First-principles data

SrCu2O3 in Cmmm was studied in r²SCAN, where its average volume per atom equals 13 A^3/atom.
Within GGA-PBE, MnSe in R-3m (-2% biaxial strain in the (0001) plane) is found to have an average volume per atom of 19 A^3/atom. In the lab, unstrained MnSe (P63mc) shows a volume of 24.70 Å³/atom (diffraction).
Within GGA-PBEsol, face-centered cubic Sc is found to have an average volume per atom of 24 A^3/atom. When it is measured, the volume is 23.41 Å³/atom (diffraction).
Within GFN1-xTB (tight binding), ordered InP0.5As0.25Sb0.25 in Pmm2 (uniaxially strained by +2.25% along [010]) is found to have an average volume per atom of 29 A^3/atom.
Within PET-MAD-S 1.6 (machine-learned potential), GaH2F in P4/mmm is found to have an average volume per atom of 11 A^3/atom.
InAl2AsP2 in Cm was studied in PET-OMAD-S (machine-learned potential), where its average volume per atom equals 23 A^3/atom.
Within PBE+D3(BJ), AuCuO4 in Amm2 (pressure: 4 GPa) is found to have an average volume per atom of 11 A^3/atom.
Within PBE+D3(BJ), ordered Hf0.5Zr0.5S2 in P-3m1 ((0001) in-plane biaxial strain of +1.6%) is found to have an average volume per atom of 22 A^3/atom.
AlGaP2 in P-4m2 was studied in GFN1-xTB (tight binding), where its average volume per atom equals 22 A^3/atom.
YZnPO in R-3m ((10-10) in-plane biaxial strain of -0.8%) was studied in GGA-PBEsol, where its average volume per atom equals 16 A^3/atom.
Within GGA-PBEsol, HgGa2S4 in Fmm2 is found to have an average volume per atom of 22 A^3/atom. When HgGa2S4 (I-4) is measured, the volume is 22.21 Å³/atom (diffraction).
Within GGA-PBEsol, ordered Sn0.5Si0.5SSe in C2 is found to have an average volume per atom of 26 A^3/atom.